{"formula": "Pb2 Sm1 Tl1", "sg": "No. 63", "xc": "r2SCAN", "cell volume per atom [Å3/atom]": 29.8}
{"formula": "C1 Cl3 I6", "sg": "No. 8", "xc": "HSE06", "calculated band gap [eV]": 1.88}
{"formula": "potassium fluorotitanate", "sg": "No. 186", "xc": "HSE06", "calculated minimum direct band gap [eV]": 7.33, "volumetric mass density [g/cm^3]": 2.80, "ΔE vs. competing phases [meV per atom]": 16, "observed": "K2TiF6 (P-3m1): density 3.012 g/cm³ (relative density)"}
{"formula": "RbEuTa2O7", "sg": "P4/mmm", "xc": "r2SCAN", "cell volume per atom [Å3/atom]": 15.1}
{"formula": "Fe4 Mn1 Zr1", "sg": "No. 216", "xc": "r2SCAN", "volumetric mass density [g/cm^3]": 7.42, "E_coh [eV/atom]": 4.71, "DOS at the Fermi level [per eV per atom]": 0.87}
{"formula": "trirutile Ta2VO6", "xc": "PBE", "enthalpy of formation [eV/atom]": -2.63}
{"formula": "Al1 Cs1 F6 V1", "sg": "No. 74", "xc": "r²SCAN+U", "calculated minimum direct band gap [eV]": 2.61}
{"formula": "cesium selenide", "sg": "No. 123", "xc": "rev-vdW-DF2", "enthalpy of formation [eV/atom]": -1.05}
{"formula": "CsGdPt6Be2", "sg": "P6/mmm", "xc": "r2SCAN", "cell volume per atom [Å3/atom]": 22.0}
{"formula": "Al1 Cu1 P2 S6", "sg": "No. 163", "xc": "r²SCAN+rVV10", "net spin moment [μ_B/atom]": 0.00}
{"formula": "Co2 Fe1 Ga1", "sg": "No. 225", "xc": "PBE", "net spin moment [μ_B/atom]": 1.25, "observed": "saturation moment per atom 1.26 μB"}
{"formula": "Fe1 Ir1 Mn4", "sg": "No. 2", "xc": "r2SCAN", "cell volume per atom [Å3/atom]": 13.6}
{"formula": "Cs2PbSn", "sg": "C2/c", "xc": "r2SCAN", "volumetric mass density [g/cm^3]": 4.89, "ΔE vs. competing phases [meV per atom]": 11, "E_coh [eV/atom]": 2.26}
{"formula": "epsilon-niobium nitride", "xc": "r2SCAN", "shear modulus [GPa]": 221, "Young's modulus [GPa]": 543, "observed": "NbN (hexagonal epsilon-NbN, P63/mmc): shear modulus 200.5 GPa (ceramic, 300 K, ultrasonic interferometry); NbN (hexagonal): Young's modulus 480 GPa"}
{"formula": "spinel FeSc2S4", "xc": "PBE", "max. atomic moment [μ_B]": 3.14, "net magnetization [T]": 0.00, "spin polarization ratio at the Fermi energy (absolute value) [%]": 0.0, "energy by which FM order is favored over the best competing order [meV per magnetic atom]": -7}
{"formula": "BaHgSe2", "sg": "Pa-3", "xc": "r²SCAN+rVV10", "cell volume per atom [Å3/atom]": 32.6, "observed": "BaHgSe2 (Pmc21): volume 30.76 Å³/atom (153 K, diffraction)"}
{"formula": "Ni4 Sn1 Y1", "sg": "No. 216", "case": "double counting: fixed, kelvin: 600", "xc": "PBEsol+DMFT at 600 K with a fixed double counting, paramagnetic", "DMFT-calculated electronic gap of the paramagnet [eV]": 0.0, "DFT+DMFT mass enhancement factor": 1.5, "Sommerfeld coefficient γ per formula unit from DMFT [mJ/(mol K²)]": 19.7, "maximum persistent local moment μ_loc (one Cartesian component, paramagnetic DMFT) [μ_B]": 0.1, "largest single-axis instantaneous local moment from dynamical mean-field theory [μ_B]": 1.01}
{"formula": "Lu2 O5 Sr1 Zn1", "sg": "No. 71", "xc": "HSEsol", "enthalpy of formation [eV/atom]": -3.00}
{"formula": "As2 Ba2 Ca2 O1", "sg": "No. 139", "xc": "r²SCAN+rVV10", "enthalpy of formation [eV/atom]": -2.00}
{"formula": "Cs1 Ga1 S2", "sg": "No. 5", "xc": "r2SCAN", "net spin moment [μ_B/atom]": 0.00}
{"formula": "PdSc2O2S2", "sg": "C2/m", "xc": "r2SCAN", "volumetric mass density [g/cm^3]": 4.70, "ΔE vs. competing phases [meV per atom]": 112}
{"formula": "Ta2FeB2", "sg": "P4/mbm", "xc": "r2SCAN", "r2SCAN saturation magnetization μ_0M_s [T]": 0.00}
{"formula": "Ba3 Mo4 O13", "sg": "No. 139", "xc": "r2SCAN", "max. atomic moment [μ_B]": 0.47, "net magnetization [T]": 0.00, "spin polarization ratio at the Fermi energy (absolute value) [%]": 0.0, "energy by which FM order is favored over the best competing order [meV per magnetic atom]": -28}
{"formula": "calcium hydroxychloride", "sg": "No. 186", "xc": "r²SCAN+rVV10", "enthalpy of formation [eV/atom]": -2.37}
{"formula": "Ac1 Fe1 Mn1 O6 Sr1", "sg": "No. 194", "xc": "r²SCAN+U", "volumetric mass density [g/cm^3]": 7.16, "ΔE vs. competing phases [meV per atom]": 14}
{"formula": "B1 Co3 Hf1", "sg": "No. 127", "xc": "a learned potential, on a structure that the potential relaxed and DFT didn't", "volume after relaxation with a machine-learning interatomic potential instead of DFT [Å3/atom]": 11.21, "MLIP formation energy (MLIP-relaxed structure, no DFT relaxation) [eV/atom]": -0.435, "MLP-predicted formation energy with respect to competing phases for a structure relaxed by the MLP only, without DFT [meV per atom]": 26}
{"formula": "Ca1 O4 Pd2", "sg": "No. 63", "case": "spin-restricted", "xc": "PBE", "enthalpy of formation [eV/atom]": -1.08}
{"formula": "Fe(OH)Br", "sg": "C2/m", "xc": "r²SCAN+rVV10", "enthalpy of formation [eV/atom]": -1.02}
{"formula": "inverse Heusler Fe2CoSi", "sg": "F-43m", "xc": "PBE", "enthalpy of formation [eV/atom]": -0.36}
{"formula": "Cr1 Fe2 Ge3", "sg": "No. 65", "xc": "r2SCAN", "calculated band gap [eV]": 0.00}
{"formula": "As1 Be1 Na1", "sg": "No. 129", "xc": "r2SCAN", "r2SCAN electronic dielectric constant": 7.26}
{"formula": "Mn1 P1 Ti1", "sg": "No. 189", "xc": "PBE", "max. atomic moment [μ_B]": 1.10, "net magnetization [T]": 0.06, "spin polarization ratio at the Fermi energy (absolute value) [%]": 9, "energy by which FM order is favored over the best competing order [meV per magnetic atom]": -32}